Computed values

formula; space group; system; functional; remark; volume [Å³ per atom]; experiment
InAgTeSe; I2₁2₁2₁, No. 24; -; r2SCAN; -; 31.0; -
LiMgTeI; R3m; -; PET-OMat-S+D3(BJ) (machine-learned potential); -; 32.2; -
Ti₆O; P3̄1m, No. 162; -; PET-OMAD-S (machine-learned potential); -; 14.8; volume = 15.43 Å³/atom (diffraction)
LiScSTe; P3m1; -; mBEEF; doubtful: the cell isn't fully relaxed; 23.9; -
AlNiRuTi; F4̄3m, No. 216; -; r2SCAN; -; 13.2; -
IrCsTe₂; P6₃/mmc, No. 194; -; B3LYP; -; 32.6; -
Zr₂MgC; R3̄m, No. 166; -; PET-OMAD-S (machine-learned potential); -; 18.4; -
RhTeS₂; C2/m, No. 12; -; LDA; -; 20.2; -
CaSr₂BaSe₄; P2/m, No. 10; -; optB88-vdW; -; 31.3; -
Nb₃VC₂N₂; P3m1, No. 156; -; SevenNet-0 (machine-learned potential); -; 10.9; -
Mg₂BaO₃; Immm, No. 71; -0.8% biaxial strain in the (100) plane; SG4; -; 13.0; -
rhombohedral BaTiO3; R3m; at 10 GPa; LDA; -; 11.7; BaTiO3 (R3m) at ambient pressure: volume = 12.84 Å³/atom (diffraction)